| Formula | Symmetry | System | observed | Functional | Result |
|---|---|---|---|---|---|
| SnCdO2 | P4mm | - | - | PBE+D3(BJ) | volume 17.0 Å3/atom |
| wurtzite gallium antimonide | P63mc, No. 186 | - | - | r²SCAN | lowest zone-center optical phonon frequency (negative if imaginary) 42.51 1/cm |
| Sn2GePb | P3m1, No. 156 | - | - | GGA-PBEsol | density of electronic states g(E) within roughly 0.2 eV on either side of the Fermi level 0.173 states/eV per atom |
| AgCs2AsCl6 | P4/mmm, No. 123 | at 6 GPa | - | PET-OMat-S (machine-learned potential) | volume 25.3 Å3/atom |
| Zn6S5Se | P-4m2, No. 115 | - | - | r²SCAN | calculated energy band gap 2.53 eV |
| La2GeI2 | R-3m, No. 166 | - | volume 37.51 Å³/atom (diffraction) | r²SCAN+rVV10 | volume 37.7 Å3/atom |
| ordered Si0.5Ge2.5P4 | Pm, No. 6 | - | - | MACE-MPA-0 (machine-learned potential) | lowest zone-center optical phonon frequency (negative if imaginary) -110.2 1/cm |
| Pt3Co2Ni | Cmmm | - | - | GGA-PBE | magnetic moment 0.93 μB per atom |
| B1 yttrium antimonide | - | - | - | DFT-LDA | density of electronic states g(E) within roughly 0.2 eV on either side of the Fermi level 0.147 states/eV per atom |
| ordered Sc0.25Al0.25Ga0.5N | R3m, No. 160 | biaxial ε_∥ = +1.6%, (0001) plane | - | GGA-PBE | relative change in the (0001) interplanar spacing -0.518 % |
| Si2GeO6 | C222 | +2% biaxial strain in the (010) plane | - | HSE06@PBE | calculated energy band gap 6.52 eV |
| MgGe2TiTe5 | P3m1 | - | - | rev-vdW-DF2 | unit cell dimension a 4.073 Å; lattice constant c 17.28 Å; density ρ 5.720 g/cm3; nearest-neighbor distance averaged over all atoms 2.811 Å; smallest first-neighbour distance of germanium 2.827 Å; maximum distance from Ge to its first-shell neighbors 3.184 Å |